DFT results

Al3PAs2 (I-4m2) | DFT-LDA (remark: without LO-TO splitting) | top zone-centre optical mode: 430 cm⁻¹
ReP2 (P6_3/mmc, no. 194) | r2SCAN meta-GGA (remark: without LO-TO splitting) | top zone-centre optical mode: 408 cm⁻¹
TaSiC2 (P-6m2) | PET-OMat-S (machine-learned potential) (remark: without LO-TO splitting) | top zone-centre optical mode: 710 cm⁻¹
GaBAsSb (R3m, no. 160), +1.6% biaxial strain in the (0001) plane | DFT (PBEsol) (remark: without LO-TO splitting) | top zone-centre optical mode: 603 cm⁻¹
ordered In0.5Sc0.5N (P-4m2, no. 115), on the lattice of InGaN2 | PET-OMat-S (machine-learned potential) (remark: without LO-TO splitting) | top zone-centre optical mode: 655 cm⁻¹
CdAs2O6 (P-31m, no. 162), at 6 GPa | PET-OMat-S (machine-learned potential) (remark: without LO-TO splitting) | top zone-centre optical mode: 733 cm⁻¹
rock-salt ScAs | DFT (PBE) (remark: without LO-TO splitting) | top zone-centre optical mode: 232 cm⁻¹
carobbiite (KF), at 5 GPa | rSCAN (remark: without LO-TO splitting) | top zone-centre optical mode: 253 cm⁻¹; vs experiment: KF (Fm-3m) at ambient pressure: highest zone-centre phonon = 185.8 cm⁻¹
InAl2PAs2 (I-4m2, no. 119) | DFT (PBEsol) (remark: without LO-TO splitting) | top zone-centre optical mode: 397 cm⁻¹
SrBi2O6 (P-31m, no. 162) | PET-OMat-S (machine-learned potential) (remark: without LO-TO splitting) | top zone-centre optical mode: 546 cm⁻¹
Hf2Pd (I4/mmm, no. 139), -1% biaxial strain in the (001) plane | DFT (PBEsol) (remark: without LO-TO splitting) | top zone-centre optical mode: 173 cm⁻¹
hexagonal close-packed Ti, at 3 GPa | PET-MAD-S 1.6 (machine-learned potential) (remark: without LO-TO splitting) | top zone-centre optical mode: 209 cm⁻¹